## InVO4-III
GGA-PBE results
volume: 14.1 Å³/atom
experimental value: volume 13.53 Å³/atom (diffraction)

## monoclinic Li2ZrO3
rev-vdW-DF2 results
volume: 10.2 Å³/atom

## CuAl2-type Mn2B
MACE-MPA-0 (a learned potential that was trained on PBE), at its own relaxed structure and not DFT's results
volume: 8.9 Å³/atom
experimental value: volume 9.29 Å³/atom (diffraction)

## chalcopyrite CuInS2 (I-42d, #122)
HSE results
volume: 21.6 Å³/atom
experimental value: volume 21.04 Å³/atom (diffraction)

## 2H-MoSe2
r²SCAN0 results
volume: 21.3 Å³/atom

## Ba4Ga4SnSe12 (P-421c, #114)
r²SCAN+rVV10 results
volume: 28.8 Å³/atom
experimental value: volume 28.69 Å³/atom (153 K, diffraction)

## T′-Nd2CuO4 (I4/mmm, #139)
SCAN results
volume: 13.5 Å³/atom
experimental value: volume 13.53 Å³/atom (diffraction)

## Cs (Im-3m, #229)
rVV10 results
volume: 100.2 Å³/atom
experimental value: volume 110.45 Å³/atom (5 K, diffraction)